Simulation summary

With DFT-PBEsol, we obtain for rhombohedral BaMg$_{2}$P$_{2}$O$_{8}$ [R$\bar{3}$] a formation energy of -2.79 eV per atom.
With hybrid DFT (HSE06), we obtain for white tin (tin) (uniaxial strain ε = -0.5% along [001]) a mean density of states in a window of roughly ±0.2 eV centred on E$_{F}$ of 0.414 states/eV per atom, an average electron speed at the Fermi level of 14.43 10⁵ m/s, a ΔE vs. the undeformed cell of 0.117 meV per atom and a stress along the uniaxial loading direction (positive for tension) of -0.408 GPa.
With hybrid DFT (HSE06), we obtain for tetragonal Mg$_{2}$YZn$_{4}$ [I4/mmm] (remark: doubtful: it includes the strain energy of another functional's geometry) a formation energy of -0.21 eV per atom.
With PET-OMAD-S (machine-learned potential), we obtain for tetragonal Ti$_{3}$CN$_{2}$ [I4/mmm] a mean atomic volume of 9.5 Å3/atom.
Calculations on hexagonal HfMoCN [P$\bar{6}$] with MACE-MPA-0 (machine-learned potential) yield a c$_{44}$ of 66.44 GPa, a ν$_{VRH}$ of 0.372, a v$_{L}$ (polycrystal) of 5.241 km/s, a polycrystalline transverse sound velocity of 2.366 km/s and a Debye temperature from elastic wave velocities of 348.3 K.
With DFT (r2SCAN), we obtain for trigonal CaGeSeO$_{6}$ [P312] a mean atomic volume of 11.6 Å3/atom.
With Stillinger-Weber (force field), we obtain for rhombohedral CdZn$_{4}$Se$_{4}$Te [R3m] ((11$\bar{2}$0) biaxial strain, ε = +0.8%) a ΔE vs. the undeformed cell of 1.118 meV per atom and an avg. in-plane stress (+ = tension) of 0.900 GPa.
With r2SCAN+SOC, we obtain for tetragonal CaAgCuSi$_{2}$ [I$\bar{4}$m2] (pressurized to 4.5 GPa) a mean atomic volume of 16.8 Å3/atom.
Calculations on rhombohedral CsO$_{3}$Cl [R3m] with SevenNet-0 (machine-learned potential) yield a mean atomic volume of 21.4 Å3/atom. Measurements on it find a volume of 19.67 Å³/atom (298 K, diffraction).
With DFT-PBEsol, we obtain for hexagonal Ti$_{5}$Ta [P$\bar{6}$2m] (remark: doubtful: the cell is unstable against strain in DFT) a c$_{11}$ of 40.89 GPa, a c$_{12}$ of 251.5 GPa, a c$_{13}$ of 94.53 GPa, a c$_{33}$ of 216.8 GPa and a c$_{44}$ of 22.26 GPa.
With r2SCAN-L, we obtain for orthorhombic Ca$_{2}$Pt$_{5}$AuAl$_{4}$ [Cmmm] (uniaxial strain ε = +1.5% along [001]) (remark: doubtful) a mean density of states in a window of roughly ±0.4 eV centred on E$_{F}$ of 0.318 states/eV per atom and a ΔE vs. the undeformed cell of 2.660 meV per atom.
Calculations on monoclinic KLu$_{2}$NbO$_{6}$ [C2/m] with DFT (LDA) (remark: doubtful) yield an average electron effective mass of 2.66 m0.
Calculations on 4Hb-tantalum disulfide (under biaxial strain of +1% in the (0001) plane, other dimensions fixed) with HSE06+D3(BJ) yield a mean density of states in a window of roughly ±0.4 eV centred on E$_{F}$ of 0.417 states/eV per atom, a ΔE vs. the undeformed cell of 3.086 meV per atom and an avg. in-plane stress (+ = tension) of 2.737 GPa.
With PET-OMat-S (machine-learned potential), we obtain for monoclinic RbTlPdF$_{3}$Br [Pm] ((001) biaxial strain, ε = -2%) a mean atomic volume of 23.5 Å3/atom.
Calculations on trigonal Ga$_{2}$Al$_{2}$P$_{3}$N [P3m1] with hybrid DFT (HSE06) yield a calculated band gap of 0.23 eV.
Calculations on orthorhombic Sr$_{2}$PtP [Amm2] with hybrid DFT (HSE06) (remark: without LO-TO splitting) yield a top zone-centre optical mode of 294 cm⁻¹.
Calculations on Cs2OsZnC6N6 [Fm-3m] with DD-r2SCANH yield a calculated direct gap E$_{g}$,dir of 7.258 eV and a median photon energy of the optical transitions of 11.43 eV.
With optB88-vdW, we obtain for wurtzite AlN [P63mc] (+3.38% shear strain between [0001] and [11-20]) a calculated band gap of 4.26 eV. In the lab, unstrained AlN (2H, P63mc) shows a band gap of 6.2 eV (direct).
Calculations on rhombohedral La$_{2}$RuCu$_{3}$ [R$\bar{3}$m] with SevenNet-0 (machine-learned potential) yield a mean atomic volume of 18.4 Å3/atom.
Calculations on orthorhombic perovskite magnesium titanate [Pnma] with DD-r2SCANH yield a calculated band gap of 4.41 eV. Measurements on MgTiO3 (R-3) find a band gap of 3.7 eV (298 K).
Calculations on tetragonal HfPtNi$_{2}$ [P4/mmm] with hybrid DFT (HSE06) yield a c$_{13}$ of 156.3 GPa, a c$_{33}$ of 292.0 GPa, a c$_{44}$ of 126.5 GPa, a ν$_{VRH}$ of 0.295, a v$_{L}$ (polycrystal) of 4.839 km/s and a polycrystalline transverse sound velocity of 2.608 km/s.
Calculations on Zn2SnGeN4 [I-4] (-1% uniaxial strain along [001]) with DFT (r2SCAN) yield a mean atomic volume of 12.3 Å3/atom.
With MACE-MPA-0 (machine-learned potential), we obtain for AgGaTe2 [I-42d] a formation energy of -0.32 eV per atom. In the lab, AgGaTe2 (I-42d) shows a formation enthalpy of -119.6 kJ/mol (298 K, EMF).
With WC, we obtain for orthorhombic Mo$_{2}$VN$_{3}$ [Amm2] (remark: doubtful: it includes the strain energy of another functional's geometry) a formation energy of -1.02 eV per atom.